First-principles data

Calculations on HfTeS [P$\bar{3}$m1] with r2SCAN+rVV10 yield a volume of 26.6 Å³/atom.
Calculations on calcium nitride fluoride [R$\bar{3}$m] with HSE06 yield a volume of 15.5 Å³/atom.
Calculations on Y8Sc7MoO24 [P-1] with r2SCAN0 yield a volume of 12.1 Å³/atom.
Calculations on MgKAsO$_{4}$ [R$\bar{3}$] with r2SCAN yield a volume of 14.9 Å³/atom.
With r2SCAN, we obtain for CdMg$_{3}$Se$_{4}$ [P$\bar{4}$3m] a volume of 26.9 Å³/atom.
With HSE06+D3, we obtain for DySeF [P4/nmm] a volume of 16.8 Å³/atom.
Calculations on La$_{8}$SrBa$_{3}$F$_{32}$ [Cm] (NSP calculation) with PBE0 yield a volume of 16.1 Å³/atom.
Calculations on Ba2YIrO6 [Fm-3m] with r2SCAN yield a volume of 14.6 Å³/atom.
Calculations on Sr2SeS [R-3m] with r2SCAN yield a volume of 29.2 Å³/atom.
Calculations on BaCaTi2O6 [Pmm2] with r2SCAN yield a volume of 12.4 Å³/atom.
Calculations on tetragonal tungsten disilicide with r2SCAN yield a volume of 13.4 Å³/atom. As measured, it has a volume of 13.48 Å³/atom (diffraction).
Calculations on Dy4NiGa12 [Im-3m] with r2SCAN yield a volume of 18.1 Å³/atom.
Calculations on AlV$_{2}$B$_{6}$ [P6/mmm] with r2SCAN yield a volume of 8.0 Å³/atom.
Calculations on Sn$_{2}$Na [C2/m] with r2SCAN yield a volume of 29.6 Å³/atom. In the lab, it shows a volume of 28.91 Å³/atom (150 K, diffraction).
With r2SCAN+U, we obtain for NiSn(BO3)2 [P2/c] a volume of 9.5 Å³/atom.
Calculations on Sc2Ir5ZnB2 [P4/mbm] (no spin) with r2SCAN yield a volume of 13.3 Å³/atom.
Calculations on Ga$_{4}$AuPd$_{3}$ [R3] with r2SCAN yield a volume of 15.2 Å³/atom.
With HSE06, we obtain for Sn$_{3}$BaO$_{4}$ [P$\bar{6}$2c] a volume of 19.5 Å³/atom.
Calculations on Al$_{5}$Mn$_{2}$ [P6$_{3}$/mmc] (NSP calculation) with r2SCAN yield a volume of 13.9 Å³/atom.
Calculations on wilkmanite (trinickel tetraselenide) [C2/m] with r2SCAN+rVV10 yield a volume of 16.7 Å³/atom. Experiment gives it a volume of 16.79 Å³/atom (diffraction).
With r2SCAN, we obtain for lead palladium oxide [Imma] a volume of 15.2 Å³/atom. Experimentally, it has a volume of 15.05 Å³/atom (diffraction).
With r2SCAN+rVV10, we obtain for Sn$_{2}$Te$_{3}$ [R$\bar{3}$m] a volume of 31.7 Å³/atom.
Calculations on GeVO$_{2}$ [R$\bar{3}$m] with r2SCAN yield a volume of 11.9 Å³/atom.
Calculations on OsGa$_{7}$Cu$_{8}$O$_{16}$ [P1] with r2SCAN yield a volume of 11.6 Å³/atom.